trigonal AlBP<sub>2</sub> in P3m1, -1% biaxial strain in the (11-20) plane
functional: DFT-PBE
calculated bandgap energy: 0.36 eV

LaAl2Ge2 in P-3m1, -2% uniaxial strain along [0001]
functional: DFT-PBEsol
average lateral strain: 0.704 %

trigonal zinc silicon nitride in P3m1, +2% biaxial strain in the (0001) plane, other dimensions held
functional: PBEsol+U
calculated bandgap energy: 0.91 eV

trigonal lithium zirconium nitride in P-3m1, +1.6% biaxial strain in the (0001) plane
functional: DFT-PBEsol
atomic volume: 10.2 A^3/atom

cubic Sc<sub>6</sub>InSnC<sub>2</sub> in Fm-3m
functional: vdW-DF2
K<sub>0</sub>: 90 GPa

rhombohedral CdMgTe<sub>2</sub> in R3m
functional: GLLB-SC
electron band mass: 0.14 m_e

hexagonal Mo<sub>2</sub>NP in P-6m2
functional: DFT-r2SCAN
E<sub>form</sub>: -0.43 eV per atom

LiYS2 in R-3m
functional: DFT-PBEsol
remark: without LO-TO splitting
highest optical phonon frequency at Γ: 309 cm^-1

cubic gallium phosphide
functional: DFT-PBEsol
average high-frequency dielectric constant: 10.64
long-wavelength refractive index n<sub>∞</sub> averaged over polarisation directions: 3.261
Δn (n<sub>e</sub> − n<sub>o</sub>): 0.000
experimental value: electronic permittivity 9.1 (300 K), refractive index 3.45 (at 560 nm)

tetragonal Al<sub>2</sub>NbRu<sub>3</sub> in P4/mmm
functional: PET-OMAD-S (machine-learned potential)
C44: 102.5 GPa
VRH Poisson's ratio: 0.272
polycrystalline longitudinal sound velocity: 6.424 km/s
v<sub>t</sub> (polycrystal): 3.594 km/s
Debye temperature from elastic constants: 494.5 K

trigonal ScGaN<sub>2</sub> in P3m1, +1.5% biaxial strain in the (0001) plane
functional: DFT-PBE
atomic volume: 13.4 A^3/atom

trigonal CaMg<sub>2</sub>As<sub>2</sub> in P-3m1, +1.5% biaxial strain in the (0001) plane
functional: DFT-PBEsol
ΔE vs. the undeformed cell: 3.848 meV atom⁻¹
mean in-plane stress σ<sub>∥</sub> (positive = tensile): 1.778 GPa

ScTiN2 in P4/nmm, 2 + 2 superlattice
functional: DFT-PBEsol
density of states N(E) averaged over approximately E<sub>F</sub> ± 0.4 eV: 0.269 states/eV per atom

wurtzite ZnS in P63mc, -1% uniaxial strain along [0001]
functional: DFT-PBEsol
lowest optical-branch frequency at the BZ center (negative for an imaginary mode): 67.16 cm^-1

rock-salt potassium hydride
functional: DFT-PBE
electron band mass: 0.52 m_e

zinc-blende cadmium telluride, +1.5% biaxial strain in the (001) plane
functional: DFT-PBEsol
calculated bandgap energy: 0.57 eV
experimental value: unstrained CdTe (cubic, F-43m): band gap 1.44 eV (direct)

wurtzite cadmium selenide
functional: B3LYP
calculated direct band gap: 1.864 eV
experimental value: band gap 1.74 eV (hexagonal)

cubic calcium chloride in Fm-3m
functional: DFT-PBEsol
density: 2.529 g cm⁻³
mean nearest-neighbour distance: 2.871 Å
lattice constant a: 6.631 Å
avg. NN distance at the Cl site (4 neighbors): 2.871 Å
experimental value: CaCl2 (Pnnm): density 2.26 g/cm³ (293 K)

w-aluminum nitride, at 1.5 GPa
functional: DFT-PBE
atomic volume: 10.6 A^3/atom
experimental value: AlN (P63mc) at ambient pressure: volume 10.43 Å³/atom (diffraction)

tetragonal strontium carbide, -2% uniaxial strain along [110]
functional: DFT-r2SCAN
average lateral strain: 0.257 %

beta-cristobalite silica in I-42d, -4.5% biaxial strain in the (110) plane
functional: non-SCC DFTB (tight binding)
ΔE vs. the undeformed cell: 18.45 meV atom⁻¹
mean in-plane stress σ<sub>∥</sub> (positive = tensile): -4.883 GPa

tetragonal WIr<sub>2</sub>Cu in P4/mmm
functional: PET-MAD-S 1.6 (machine-learned potential)
C44: 169.5 GPa
VRH Poisson's ratio: 0.293
polycrystalline longitudinal sound velocity: 4.613 km/s
v<sub>t</sub> (polycrystal): 2.498 km/s
Debye temperature from elastic constants: 344.0 K

rock-salt CaTe in Fm-3m, at 0.5 GPa
functional: DFT-PBEsol
K<sub>0</sub>: 43 GPa
experimental value: CaTe (Fm-3m): bulk modulus 41.8 GPa (high-pressure X-ray diffraction)

AlB2-type NbB2 in P6/mmm, -1% biaxial strain in the (11-20) plane
functional: DFT-PBEsol
strain perpendicular to the (11-20) plane: 0.515 %

3C-silicon carbide in F-43m, +1% biaxial strain in the (001) plane
functional: PBE+D3(BJ)
harmonic average of the effective mass of holes over crystal directions: 0.498 m_e
ΔE vs. the undeformed cell: 2.797 meV atom⁻¹
mean in-plane stress σ<sub>∥</sub> (positive = tensile): 4.307 GPa
experimental value: unstrained SiC (3C, F-43m): hole mass 0.45 m_e

CsCl-type VMn
functional: DFT-r2SCAN
atomic volume: 11.6 A^3/atom
experimental value: volume 12.19 Å³/atom (diffraction)

BeTe in F-43m
functional: DFT-HSE06
calculated bandgap energy: 2.64 eV
experimental value: band gap 2.8 eV

alpha′-Ag<sub>3</sub>In in Pm-3m, -1.5% biaxial strain in the (001) plane, other dimensions held
functional: MACE-MPA-0 (machine-learned potential)
ΔE vs. the undeformed cell: 4.276 meV atom⁻¹
mean in-plane stress σ<sub>∥</sub> (positive = tensile): -2.520 GPa

half-Heusler TiNiGe in F-43m
functional: DFT-PBEsol
lattice constant a: 5.592 Å
density: 6.808 g cm⁻³
mean nearest-neighbour distance: 2.421 Å
experimental value: TiNiGe (NiTiSi type, Pnma): density 7.11 g/cm³ (293 K, X-ray density, X-ray diffraction)

cubic VFeSb in F-43m, at 4 GPa
functional: DFT-HSE06
calculated bandgap energy: 1.38 eV

trigonal Na<sub>2</sub>F in P-3m1
functional: DFT-r2SCAN
atomic volume: 19.3 A^3/atom

D022 NbPd<sub>3</sub>
functional: DFT-PBEsol
atomic volume: 14.9 A^3/atom
experimental value: volume 14.90 Å³/atom (diffraction)